DFT results

According to WC, gamma-tellurium(IV) oxide has a calculated smallest direct gap of 3.054 eV. As measured, TeO2 (alpha-TeO2 (paratellurite), P41212) has a smallest direct gap of 3.79 eV (powder, diffuse reflectance spectroscopy).
At the PET-OMat-S (machine-learned potential) level, a neutral Ti vacancy (V_{Ti}) in TiNbAlC (P-6m2) (relative to the pure elements, supercell of 32 atoms) shows a formation energy of 4.8 eV.
At the DFT-PBE level, O-site F (F_{O}) (next to 2 Zr) in Ba2HfZrO6 (P4/mmm) (1/18 substitution) shows a lattice constant a of 5.962 Å, a lattice constant c of 4.250 Å, a mean distance from the doped site to its 2 nearest neighbours of 2.245 Å and a change in volume per atom of 0.638 %.
At the vdW-DF level, L12 Fe3Pd shows a calculated band gap of 0.0 eV.